Computed values

| Compound | Symmetry | Case | Method | Volume [Å³/atom] | expt. |
|---|---|---|---|---|---|
| WSiC2 | Cm | - | SevenNet-0 (machine-learned potential) | 11.5 | - |
| Sc4GeAlC2 | P-6m2 | -3% uniaxial strain along [0001] | PBE | 16.9 | - |
| Sr₂ZrSnO₆ | I4/m | -1.6% [001] uniaxial strain | MACE-MPA-0 (machine-learned potential) | 13.9 | - |
| Si₆C₅Ge | Cm | - | PBE | 12.0 | - |
| TiP | P6₃/mmc | - | PBEsol | 15.3 | - |
| TaVO₅ | I4mm | at a pressure of 4 GPa | PBEsol | 16.4 | TaVO5 (Pnma) at ambient pressure: volume = 16.19 Å³/atom (diffraction) |
| Pb₂CdSe₃ | P-3m1 | - | LDA | 25.3 | - |
| BaSrHfTiO6 | F-43m | at 10 GPa | PBEsol | 12.5 | - |
| monoclinic NaOH | P21/m | +2% biaxial strain in the (001) plane | PBEsol | 10.7 | unstrained NaOH (P21/m): volume = 10.98 Å³/atom (diffraction) |
| InGa4BN6 | Cm | - | PET-OMAD-S (machine-learned potential) | 11.1 | - |
| Al₂B₂N₃As | Pmm2 | - | rev-vdW-DF2 | 12.2 | - |
| Ga₃Al₂NSb₄ | Imm2 | - | PBE | 25.3 | - |